First-principles data

MgZn7O8 (magnesium zinc oxide) (Cm) (+3% [100] uniaxial strain) was studied in PBE+D3(BJ), where its average electron effective mass equals 0.18 m0. CsSrBr3 (P1) was studied in PBE+D3(BJ), where its theoretical bandgap energy equals 4.18 eV. Within DFT-r2SCAN, TiCoNiSi6 (titanium cobalt nickel silicide) (P3m1) (+4.5% shear deformation between [0001] and [11-20]) is found to have a density of states N(E) averaged over approximately EF ± 0.2 eV of 0.226 states/eV per atom. Within DFT-PBEsol, Mn5CdSe (manganese cadmium selenide) (P4/mmm) (under biaxial strain of -1.6% in the (001) plane) is found to have a strain perpendicular to the (001) plane of 1.788 %. BaCaMn2O6 (barium calcium manganese oxide) (P4/mmm) was studied in PET-OMat-S (machine-learned potential) (remark: not the ground state), where its atomic volume equals 11.9 Å³/atom. AuO2 (gold oxide) (Fd-3m) was studied in DFT-PBE, where its volumetric mass density equals 7.406 g/cc. Within DFT-PBE, intermetallic CrMnBi2 (P-3m1) (lattice fixed to that of CrMnSb2) is found to have a density of states N(E) averaged over approximately EF ± 0.2 eV of 0.574 states/eV per atom, a mean Fermi speed of 4.636 10⁵ m/s, an electron spin polarization in an energy window around EF of 16.21 % and a highest spin magnetic moment among all atomic sites of 3.044 μ_B. Within PBE+D3, Sn2S3Se (Pm) (+2% biaxial strain in the (100) plane) is found to have a directionally averaged hole effective mass (harmonic mean) of 0.535 m0. intermetallic NbNi9Ga2 (P4/mmm) (under biaxial strain of -2% in the (001) plane) was studied in DFT-PBE (remark: doubtful: the average over energy may be far from the value at the Fermi level itself, and can even change the other way), where its density of states N(E) averaged over approximately EF ± 0.4 eV equals 0.528 states/eV per atom. intermetallic NiCu2Al3 (Fmm2) was studied in DFT-r2SCAN, where its volumetric mass density equals 5.522 g/cc, its ⟨dNN⟩ equals 2.394 Å, its cell length a equals 4.636 Å, its b-axis length equals 8.224 Å, its length of lattice vector c equals 8.415 Å and its average distance from the Ni site to its 13 nearest neighbors equals 2.765 Å. InPS2Te2 (C2) was studied in DFT (LDA) (remark: doubtful: the gap is so narrow that the bands may be crossed or inverted), where its theoretical lowest direct bandgap equals 0.235 eV. WS2 (tungsten sulfide) (P6_3/mmc) (+3% [1-100] uniaxial strain) was studied in DFT (LDA), where its strain energy per atom equals 11.34 meV/atom and its applied uniaxial stress (σ > 0 for tension) equals 7.038 GPa. BiKO6SrTi (F-43m) was studied in vdW-DF (remark: doubtful), where its directionally averaged hole effective mass (harmonic mean) equals 1.358 m0. cubic I6Rb2Te was studied in DFT-PBEsol, where its theoretical bandgap energy equals 1.07 eV. Measurements on I6Rb2Te (P4/mnc) find an optical gap of 1.43 eV (optical). A sheet of SnO2 (tin oxide) (uniaxial ΔL/L0 = +2% along the in-plane direction orthogonal to a shortest lattice vector) was studied in DFT-PBEsol, where its IP equals 8.33 eV. Within r2SCAN+rVV10, NaLuTi2O6 (sodium lutetium titanium oxide) (Amm2) (external pressure of 5 GPa) (remark: doubtful: the k-points may have missed a band edge, or a crossing of bands) is found to have an average electron effective mass of 1.54 m0. intermetallic NiPt (R-3m) was studied in DFT-PBEsol, where its atomic volume equals 13.1 Å³/atom. CdZnTe2 (cadmium zinc telluride) (R3m) (under biaxial strain of -2.4% in the (0001) plane) was studied in bond-order (force field), where its atomic volume equals 29.8 Å³/atom. SrCoCO2 (P4/mmm) was studied in DFT-PBE, where its cell length a equals 4.098 Å, its length of lattice vector c equals 3.545 Å, its volumetric mass density equals 5.315 g/cc and its ⟨dNN⟩ equals 2.071 Å. Within revPBE, GeSi11 (P-4m2) (under biaxial strain of +2.4% in the (001) plane) (remark: doubtful: the gap is so narrow that the bands may be inverted) is found to have an average electron effective mass of 0.28 m0. TaWCrC (tantalum tungsten chromium carbide) (P3m1) was studied in rSCAN (remark: doubtful: it includes the strain energy of another functional's geometry), where its heat of formation equals 0.12 eV atom⁻¹. Within PET-OMAD-S (machine-learned potential), GaSb (gallium antimonide) (P4/nmm) (remark: doubtful: it includes the strain energy of another functional's geometry) is found to have a heat of formation of 0.13 eV atom⁻¹. In experiments on GaSb (F-43m), the formation enthalpy is -41.9 kJ/mol. Within DFT-PBEsol, YGa3 (Pm-3m) (remark: doubtful) is found to have a mean Fermi speed of 7.625 10⁵ m/s. intermetallic Li2Pd (P6/mmm) was studied in DFT-PBEsol, where its atomic volume equals 13.5 Å³/atom. Experimentally, it has a volume of 14.09 Å³/atom (diffraction). O2Ti-II (-3% [010] uniaxial strain) was studied in DFT-PBE, where its atomic volume equals 10.4 Å³/atom. When unstrained O2Ti (P42/mnm) is measured, the volume is 10.39 Å³/atom (300 K, diffraction). Ba2O8TeW (I-4) was studied in DFT-r2SCAN, where its cell length a equals 5.676 Å, its length of lattice vector c equals 12.60 Å, its volumetric mass density equals 5.840 g/cc and its ⟨dNN⟩ equals 1.965 Å. Within PBE+U, Sc2Cr4O9 (Pbam) is found to have an atomic volume of 11.8 Å³/atom. Within MACE-MPA-0 (machine-learned potential), intermetallic Fe3CoPdNi (Amm2) (-0.75% [001] uniaxial strain) is found to have an atomic volume of 12.3 Å³/atom. Within DFT-PBE, As2Ga2InP (P3m1) is found to have a cell length a of 4.107 Å, a length of lattice vector c of 10.12 Å, a volumetric mass density of 4.885 g/cc and a ⟨dNN⟩ of 2.496 Å. Within GFN1-xTB (tight binding), WMo3S8 (tungsten molybdenum sulfide) (Cm) (-2% [010] uniaxial strain) (remark: doubtful: it relaxed to a cell whose proportions differ from the given one's by over 8%) is found to have a strain energy per atom of 3.500 meV/atom and an applied uniaxial stress (σ > 0 for tension) of -3.307 GPa. Within r2SCAN+D3(BJ), PF5 (P63/mmc) (+6.75% shear strain between [1-100] and [0001]) is found to have a ⟨dNN⟩ of 1.557 Å, a d_min(P–first shell) of 1.537 Å and a longest center-to-vertex distance in the P coordination polyhedron of 1.596 Å. PtPd3Si4 (platinum palladium silicide) (Pm) was studied in DFT (LDA) (remark: doubtful: it includes the strain energy of another functional's geometry), where its heat of formation equals -0.64 eV atom⁻¹.